Formula; Space group; System; Theory; Remark; Result; experiment
In2KNaO2; Cm; -; DFT-r2SCAN; -; E_f -1.2 eV/atom; -
AuIrMo; P21/m; -; WC; -; electronic density of states near the Fermi level (within about 0.2 eV) 0.649 states/eV per atom; -
HgPbCs2Cl6; Fm-3m; uniaxial strain ε = -2.4% along [111]; DFT-PBEsol; -; "direction-averaged hole mass m_h (harmonic mean) 0.445 m_e; elastic strain energy 1.243 meV/atom; applied uniaxial stress (σ > 0 for tension) -0.463 GPa"; -
Al3Zr2; Fdd2; -3% equibiaxial strain in (001); PET-MAD-S 1.6 (machine-learned potential); -; mean atomic volume 18 A^3/atom; -
Al5Cu6Ta; Cmmm; -; PET-MAD-S 1.6 (machine-learned potential); -; E_f -0.1 eV/atom; -
AgNCO; Cmcm; at a pressure of 8 GPa; HSE06+D3; -; CBM effective mass 0.56 m_e; -
fluorite-type PtSn2; Fm-3m; -; PET-OMat-S (machine-learned potential); -; mean atomic volume 23 A^3/atom; volume = 22.19 Å³/atom (diffraction)
FeSi; P21/c; uniaxial strain ε = +0.8% along [100]; DFT-PBEsol; -; mean atomic volume 11 A^3/atom; -
ZrMn2Al5; I4/mmm; -; PET-OMat-S (machine-learned potential); -; "isotropic shear modulus μ (Hill approximation) 74.54 GPa; isotropic Young's modulus in the Voigt–Reuss–Hill (VRH) scheme 182.5 GPa; maximum zone-centre phonon frequency ω_max of the modelled cell 350.9 cm-1; ν (Hill average) 0.224; aggregate compressional wave velocity V_P 6.788 km/s; shear sound speed (polycrystalline) 4.047 km/s"; -
Ti2Zr2HfO10; R3m; at a pressure of 15 GPa; DFT-PBEsol; -; mean atomic volume 10 A^3/atom; -
Au2IrMg3; P4/mmm; -; LAK; doubtful: it includes the strain energy of another functional's geometry; E_f -0.5 eV/atom; -
TiHf2O; Cc; cell parameters taken from Hf2ZrO; DFT-r2SCAN; -; "mean NN distance 2.227 angstrom; mean Ti-site bond distance (CN = 2) 2.201 angstrom"; -
C8H7BrO2Ru; P-1; -; vdW-DF2; -; mean atomic volume 13 A^3/atom; volume = 12.71 Å³/atom (298 K, diffraction)
V3WS4Te4; P-6m2; -; r²SCAN+D3(BJ); -; "electronic density of states near the Fermi level (within about 0.4 eV) 0.351 states/eV per atom; near-E_F spin polarization -14.49 %; highest spin magnetic moment among all atomic sites 1.252 Bohr magnetons"; -
HgSb2SeSCl2; Cm; +2% (100) biaxial strain, out-of-plane dimension fixed; DD-RSH-CAM; doubtful: the step to a band edge, which was taken from another method's bands, may not hold here; calculated band-gap energy 2.0 eV; -
FeLuSr2O6; Fm-3m; +2% equibiaxial strain in (001); DFT-PBEsol; not the ground state; mean atomic volume 13 A^3/atom; -